Task: estimate the DFT-r2SCAN result for In$_{4}$Al$_{3}$PAs$_{6}$ (#160) (remark: without LO-TO splitting).
Answer: highest Γ-point phonon frequency 388 cm^-1

Q: What does DFT-r2SCAN give for W2AlC (P63/mmc) (remark: without LO-TO splitting)?
A: The highest Γ-point phonon frequency is 691 cm^-1.

Task: estimate the DFT-PBEsol result for CdGaAsSe (R3m) (remark: without LO-TO splitting).
Answer: highest Γ-point phonon frequency 244 cm^-1

Q: What does B3LYP give for Zn3Se2Te (Imm2) (remark: without LO-TO splitting)?
A: The highest Γ-point phonon frequency is 199 cm^-1.

Q: What does GFN1-xTB (tight binding) give for Nb$_{2}$S (#129) (remark: without LO-TO splitting)?
A: The highest Γ-point phonon frequency is 242 cm^-1.

Task: estimate the PET-OMAD-S (machine-learned potential) result for CaZnAsF (#129) (remark: without LO-TO splitting).
Answer: highest Γ-point phonon frequency 302 cm^-1

Q: What does SevenNet-0 (machine-learned potential) give for RbCsI$_{2}$O$_{6}$ (#6) (remark: without LO-TO splitting)?
A: The highest Γ-point phonon frequency is 778 cm^-1.

Task: estimate the DFT-PBEsol result for SrIrFeB$_{2}$ (#119) (remark: without LO-TO splitting).
Answer: highest Γ-point phonon frequency 701 cm^-1

Task: estimate the DFT-r2SCAN result for Tl$_{2}$H$_{2}$I$_{3}$Br (#42) (+1% biaxial strain in the (001) plane) (remark: without LO-TO splitting).
Answer: highest Γ-point phonon frequency 1257 cm^-1

Q: What does DFT-r2SCAN give for rocksaline MgMoN$_{2}$ (at 12 GPa) (remark: without LO-TO splitting)?
A: The highest Γ-point phonon frequency is 832 cm^-1.

Experimentally, WSe2 (P63/mmc) has a highest zone-centre phonon of 310 cm⁻¹ (resonant Raman scattering).
Task: estimate the HSE06+D3 result for 2H-WSe2 (P63/mmc) (remark: without LO-TO splitting).
Answer: highest Γ-point phonon frequency 323 cm^-1

Task: estimate the BEEF-vdW result for TiRhCuAl (#216) (remark: without LO-TO splitting).
Answer: highest Γ-point phonon frequency 284 cm^-1

Q: What does DFT-r2SCAN give for BeZn$_{3}$Se$_{3}$Te (#25) (remark: without LO-TO splitting)?
A: The highest Γ-point phonon frequency is 487 cm^-1.

Q: What does DFT-PBEsol give for LiAg4Br5 (I4/m) (remark: without LO-TO splitting)?
A: The highest Γ-point phonon frequency is 184 cm^-1.

Q: What does DFT-PBEsol give for Ni$_{5}$ZnSe (#123) (remark: without LO-TO splitting)?
A: The highest Γ-point phonon frequency is 289 cm^-1.

Q: What does MACE-MPA-0 (machine-learned potential) give for Fe$_{7}$Ga (#139) (+3% biaxial strain in the (110) plane, other dimensions held) (remark: without LO-TO splitting)?
A: The highest Γ-point phonon frequency is 237 cm^-1.

Q: What does rVV10 give for monoclinic ordered BiSbS₀.₅Se₀.₅Te₂ (Cm) (-1% uniaxial strain parallel to [001]) (remark: without LO-TO splitting)?
A: The highest Γ-point phonon frequency is 197 cm^-1.

Task: estimate the DFT-PBEsol result for MgZn$_{3}$Se$_{4}$ (#160) (on the lattice of CdZn3Se4) (remark: without LO-TO splitting).
Answer: highest Γ-point phonon frequency 308 cm^-1

Task: estimate the DFT-PBEsol result for CoSn$_{4}$ (#68) (on the lattice of AuSn4) (remark: without LO-TO splitting).
Answer: highest Γ-point phonon frequency 148 cm^-1

Q: What does DFT-HSE06 give for Heusler NbNi$_{2}$Sn (remark: without LO-TO splitting)?
A: The highest Γ-point phonon frequency is 190 cm^-1.

Task: estimate the DFT-r2SCAN result for Mg3ZnTe4 (P-43m) (remark: without LO-TO splitting).
Answer: highest Γ-point phonon frequency 275 cm^-1

Task: estimate the DFT-PBEsol result for HfB (#63) (remark: without LO-TO splitting).
Answer: highest Γ-point phonon frequency 629 cm^-1

Q: What does MACE-MPA-0 (machine-learned potential) give for CoAuAg2 (R3m) (on the lattice of PtAuAg2) (remark: without LO-TO splitting)?
A: The highest Γ-point phonon frequency is 165 cm^-1.

Task: estimate the DFT-PBEsol result for tetragonal ordered K₀.₂₅Rb₀.₇₅AgSe (I4mm) (+1.8% shear, axes [001] and [110]) (remark: without LO-TO splitting).
Answer: highest Γ-point phonon frequency 145 cm^-1